Simulation summary

Crystal  Symmetry  Case  Theory  Remark  Highest zone-center phonon [cm-1]  experimental value
orthorhombic CrB  -  -1% strain applied along the [010] axis  r²SCAN  without LO-TO splitting  836  -
monoclinic Ti2MoPtSi4  Pm  -  PET-MAD-S 1.6 (machine-learned potential)  without LO-TO splitting  441  -
Al2AsSb  P3m1  -  PBE  without LO-TO splitting  345  -
tetragonal Sr2BiTaO6  P4/mmm  -  PBE  without LO-TO splitting  740  -
trigonal HfSSe  P3m1  -  optB88-vdW  without LO-TO splitting  302  -
wurtzite ZnS  P6_3mc  -  LDA  without LO-TO splitting  352  ZnS (F-43m): highest zone-centre phonon = 278 cm⁻¹ (at 16 K, by Raman scattering)
MnPtNi2  Pmmm  -  MACE-MPA-0 (machine-learned potential)  without LO-TO splitting  225  -
tetragonal La2ScTiO6  P4/mmm  -  SevenNet-l3i5 (machine-learned potential)  without LO-TO splitting  662  -
Pb3ZnS4  R-3m  -  PET-OMat-S (machine-learned potential)  without LO-TO splitting  245  -
Cd2GaIn3O8  R-3m  -  PBEsol  without LO-TO splitting  603  -
trigonal Ge5Si  P-3m1  -  PBEsol  without LO-TO splitting  386  -
trigonal Cd2HgSeTe2  P3m1  -  Stillinger-Weber (force field)  without LO-TO splitting  236  -